DFT results

Experimentally, PdSr2O3 (Immm) has a volume of 15.10 Å³/atom (diffraction). At the MACE-MPA-0 (machine-learned potential) level, PdSr2O3 (Immm) shows a volume of 15.6 Å³/atom.
According to MACE-MPA-0 (machine-learned potential), NdY (R-3m) (remark: not the ground state) has a volume of 33.8 Å³/atom.
In experiments on KNO3 (Pnma), the volume is 15.96 Å³/atom (298 K, diffraction). At the MACE-MPA-0 (machine-learned potential) level, KNO3 phase IV (Pnma) (remark: doubtful: it relaxed to a cell whose proportions differ from the given one's by over 8%) shows a volume of 17.0 Å³/atom.
In the lab, PbS (Fm-3m) shows a volume of 26.15 Å³/atom (diffraction). At the GGA-PBE level, galena (PbS) (Fm-3m) shows a volume of 27.2 Å³/atom.